{"formula": "NbHfCSi", "sg": "R3m, rhombohedral", "xc": "GGA-PBE", "density [g/cm³]": 8.659, "mean distance to the nearest neighbour [Å]": 2.355, "lattice constant a [Å]": 3.222, "lattice constant c [Å]": 19.93, "mean distance from the Hf site to its 3 nearest neighbours [Å]": 2.255}
{"formula": "rock-salt SrS", "sg": "Fm-3m, cubic", "case": "ε_[001] = +2%, uniaxial", "xc": "r²SCAN", "density [g/cm³]": 3.551, "mean distance to the nearest neighbour [Å]": 3.013, "shortest distance from S to its first shell of neighbours [Å]": 3.013, "longest distance from S to its first shell of neighbours [Å]": 3.082, "mean transverse strain [%]": -0.268, "observed": "unstrained SrS (cubic, Fm-3m): density 3.7 g/cm³ (288 K)"}
{"formula": "CsCl-type RbBr", "sg": "Pm-3m, cubic", "case": "ε_[110] = +2.25%, uniaxial", "xc": "GGA-PBEsol", "density [g/cm³]": 4.024, "mean distance to the nearest neighbour [Å]": 3.501, "shortest distance from Rb to its first shell of neighbours [Å]": 3.501, "longest distance from Rb to its first shell of neighbours [Å]": 3.578, "mean transverse strain [%]": -0.586, "observed": "unstrained RbBr (Fm-3m): density 3.35 g/cm³ (single crystal, 300 K)"}
{"formula": "ordered AlAs0.5P0.5", "sg": "F-43m, cubic", "xc": "GGA-PBEsol", "density [g/cm³]": 3.064, "mean distance to the nearest neighbour [Å]": 2.397, "lattice constant a [Å]": 11.15, "mean distance from the P site to its 4 nearest neighbours [Å]": 2.390}
{"formula": "ZnCd2Se3", "sg": "I-4m2, tetragonal", "xc": "GGA-PBE", "density [g/cm³]": 5.279, "mean distance to the nearest neighbour [Å]": 2.593, "lattice constant a [Å]": 4.263, "lattice constant c [Å]": 18.25, "mean distance from the Se site to its 4 nearest neighbours [Å]": 2.620}
{"formula": "BiPd2La2", "sg": "P4/mbm, tetragonal", "xc": "GGA-PBEsol", "density [g/cm³]": 9.486, "mean distance to the nearest neighbour [Å]": 2.912, "lattice constant a [Å]": 7.905, "lattice constant c [Å]": 3.920, "mean distance from the Bi site to its 14 nearest neighbours [Å]": 3.459}
{"formula": "Ni2PdCo", "sg": "R3m, rhombohedral", "xc": "GGA-PBEsol", "density [g/cm³]": 10.10, "mean distance to the nearest neighbour [Å]": 2.464, "lattice constant a [Å]": 2.558, "lattice constant c [Å]": 24.60, "mean distance from the Co site to its 12 nearest neighbours [Å]": 2.538}
{"formula": "LiSbS2", "sg": "P4/mmm", "xc": "r²SCAN", "density [g/cm³]": 4.032, "mean distance to the nearest neighbour [Å]": 2.637, "lattice constant a [Å]": 3.880, "lattice constant c [Å]": 5.274, "shortest distance from Li to another atom [Å]": 2.637}
{"formula": "MnSi", "sg": "Pm-3m, cubic", "xc": "GGA-PBEsol", "density [g/cm³]": 6.429, "mean distance to the nearest neighbour [Å]": 2.406, "lattice constant a [Å]": 2.778, "shortest distance from Mn to another atom [Å]": 2.406, "observed": "MnSi (P213): density 5.88 g/cm³"}
{"formula": "PbSi4C3Ge2", "sg": "R3m, rhombohedral", "xc": "r2SCAN+rVV10", "density [g/cm³]": 5.493, "mean distance to the nearest neighbour [Å]": 2.092, "lattice constant a [Å]": 3.157, "lattice constant c [Å]": 52.62, "mean distance from the Pb site to its first shell of neighbours [Å]": 2.399}
{"formula": "TeCl2", "sg": "P4_2/mnm, tetragonal", "xc": "r2SCAN+D3(BJ)", "density [g/cm³]": 2.817, "mean distance to the nearest neighbour [Å]": 2.629, "lattice constant c [Å]": 3.719, "mean distance from the Cl site to its 2 nearest neighbours [Å]": 2.629}
{"formula": "CrSb2F12", "sg": "P-1, triclinic", "xc": "r2SCAN+rVV10", "density [g/cm³]": 4.465, "mean distance to the nearest neighbour [Å]": 1.910, "lattice constant a [Å]": 4.955, "lattice constant b [Å]": 5.352, "lattice constant c [Å]": 8.465, "mean distance from the Cr site to its 6 nearest neighbours [Å]": 2.076}
{"formula": "FeCoLa2O6", "sg": "P4/mmm, tetragonal", "xc": "GGA-PBE", "density [g/cm³]": 7.098, "mean distance to the nearest neighbour [Å]": 2.072, "lattice constant a [Å]": 3.869, "lattice constant c [Å]": 7.636, "mean distance from the Co site to its 6 nearest neighbours [Å]": 1.924}
{"formula": "anatase-type ZrO2", "xc": "GGA-PBE", "density [g/cm³]": 4.674, "mean distance to the nearest neighbour [Å]": 2.084, "lattice constant a [Å]": 4.032, "lattice constant c [Å]": 10.77, "mean distance from the Zr site to its 6 nearest neighbours [Å]": 2.111, "observed": "ZrO2 (phase not stated): density 6.1 g/cm³ (ceramic, approximate value)"}
{"formula": "GaCr3", "sg": "Pm-3n, cubic", "xc": "GGA-PBE", "density [g/cm³]": 7.745, "mean distance to the nearest neighbour [Å]": 2.363, "lattice constant a [Å]": 4.591, "mean distance from the Cr site to its 14 nearest neighbours [Å]": 2.668, "observed": "a = 4.652 Å"}
{"formula": "In2O3", "sg": "R3m, rhombohedral", "xc": "r²SCAN", "density [g/cm³]": 6.868, "mean distance to the nearest neighbour [Å]": 2.124, "lattice constant a [Å]": 3.507, "lattice constant c [Å]": 18.91, "mean distance from the In site to its first shell of neighbours [Å]": 2.176, "observed": "In2O3 (phase not stated): density 7.179 g/cm³ (cubic)"}
{"formula": "Nb3Au", "sg": "Pm-3n", "case": "+4.5% uniaxial strain along [110]", "xc": "GGA-PBEsol", "density [g/cm³]": 11.28, "mean distance to the nearest neighbour [Å]": 2.665, "shortest distance from Nb to its first shell of neighbours [Å]": 2.571, "longest distance from Nb to its first shell of neighbours [Å]": 3.300, "mean transverse strain [%]": -1.534}
{"formula": "ordered In0.25Ga0.5Al0.25P", "sg": "Cm, monoclinic", "xc": "GGA-PBEsol", "density [g/cm³]": 3.923, "mean distance to the nearest neighbour [Å]": 2.379, "lattice constant a [Å]": 14.58, "lattice constant b [Å]": 3.912, "lattice constant c [Å]": 6.795, "β of the conventional cell [°]": 117.8}
{"formula": "RuGeO4", "sg": "Cmmm", "xc": "GGA-PBE", "density [g/cm³]": 6.351, "mean distance to the nearest neighbour [Å]": 1.941, "lattice constant a [Å]": 6.375, "lattice constant b [Å]": 6.429, "lattice constant c [Å]": 3.033, "mean distance from the Ru site to its 6 nearest neighbours [Å]": 1.980}
{"formula": "CoB", "sg": "Cmcm, orthorhombic", "xc": "GGA-PBEsol", "density [g/cm³]": 7.636, "mean distance to the nearest neighbour [Å]": 1.947, "lattice constant a [Å]": 2.814, "lattice constant b [Å]": 7.142, "lattice constant c [Å]": 3.018, "mean distance from the Co site to its 7 nearest neighbours [Å]": 2.093, "observed": "CoB (Pnma): density 7.32 g/cm³ (theoretical density)"}
{"formula": "rock-salt CsH", "sg": "Fm-3m, cubic", "xc": "GGA-PBEsol", "density [g/cm³]": 3.642, "mean distance to the nearest neighbour [Å]": 3.125, "lattice constant a [Å]": 6.251, "mean distance from the Cs site to its 6 nearest neighbours [Å]": 3.125, "observed": "density 3.41 g/cm³ (rock salt, X-ray density), a = 6.389 Å (rock-salt)"}
{"formula": "BiSrO2I", "sg": "Cmcm, orthorhombic", "xc": "GGA-PBEsol", "density [g/cm³]": 6.728, "mean distance to the nearest neighbour [Å]": 2.528, "lattice constant a [Å]": 5.850, "lattice constant b [Å]": 13.40, "lattice constant c [Å]": 5.737, "mean distance from the I site to its 16 nearest neighbours [Å]": 3.789, "observed": "a = 5.872, b = 13.534, c = 5.736 Å (diffraction, on the paper's own axes)"}
{"formula": "Al3NiPtRu", "sg": "P4mm, tetragonal", "xc": "GGA-PBE", "density [g/cm³]": 8.965, "mean distance to the nearest neighbour [Å]": 2.565, "lattice constant a [Å]": 3.058, "lattice constant c [Å]": 8.630, "mean distance from the Pt site to its 14 nearest neighbours [Å]": 2.809}
{"formula": "Sn5C3", "sg": "Pm, monoclinic", "case": "at 3 GPa", "xc": "r²SCAN", "density [g/cm³]": 7.016, "mean distance to the nearest neighbour [Å]": 2.152, "mean distance from the Sn site to its first shell of neighbours [Å]": 2.769}
{"formula": "Sc7InN8", "sg": "Cmmm", "xc": "LDA", "density [g/cm³]": 5.067, "mean distance to the nearest neighbour [Å]": 2.203, "lattice constant a [Å]": 6.290, "lattice constant b [Å]": 17.87, "lattice constant c [Å]": 3.157, "mean distance from the In site to its 6 nearest neighbours [Å]": 2.284}
{"formula": "NbP", "sg": "Fm-3m", "xc": "GGA-PBE", "density [g/cm³]": 6.316, "mean distance to the nearest neighbour [Å]": 2.535, "lattice constant a [Å]": 5.069, "mean distance from the P site to its 6 nearest neighbours [Å]": 2.535, "observed": "NbP (tetragonal, I41md): density 6.5 g/cm³ (298 K)"}
{"formula": "2H-WS2", "sg": "P63/mmc", "xc": "rVV10", "density [g/cm³]": 7.376, "mean distance to the nearest neighbour [Å]": 2.440, "lattice constant a [Å]": 3.214, "lattice constant c [Å]": 12.48, "mean distance from the S site to its 3 nearest neighbours [Å]": 2.440, "observed": "density 7.5 g/cm³ (tungstenite, hexagonal, 283 K), a = 3.154 Å (2H)"}
{"formula": "Heusler Zn2AgAu", "case": "+0.8% biaxial strain parallel to (001)", "xc": "GGA-PBEsol", "density [g/cm³]": 11.94, "mean distance to the nearest neighbour [Å]": 2.700, "shortest distance from Au to its first shell of neighbours [Å]": 2.700, "longest distance from Au to its first shell of neighbours [Å]": 2.700, "strain normal to the (001) plane [%]": -1.847}
{"formula": "PbTe", "sg": "Pm-3m, cubic", "xc": "GGA-PBE", "density [g/cm³]": 8.788, "mean distance to the nearest neighbour [Å]": 3.451, "lattice constant a [Å]": 3.985, "shortest distance from Pb to another atom [Å]": 3.451, "observed": "PbTe (cubic, Fm-3m): density 8.242 g/cm³ (300 K)"}
{"formula": "AlIn2N3", "sg": "P-3m1", "xc": "GGA-PBE", "density [g/cm³]": 7.215, "mean distance to the nearest neighbour [Å]": 2.221, "lattice constant a [Å]": 3.176, "lattice constant c [Å]": 7.867, "mean distance from the In site to its 6 nearest neighbours [Å]": 2.316}
{"formula": "CuPt-ordered AlGaAs2", "sg": "R3m", "xc": "GGA-PBEsol", "density [g/cm³]": 4.486, "mean distance to the nearest neighbour [Å]": 2.455}
{"formula": "PbSiGe2", "sg": "P2, monoclinic", "xc": "LDA", "density [g/cm³]": 7.698, "mean distance to the nearest neighbour [Å]": 2.625, "lattice constant a [Å]": 2.976, "lattice constant b [Å]": 7.604, "lattice constant c [Å]": 3.915, "β of the conventional cell [°]": 112.1}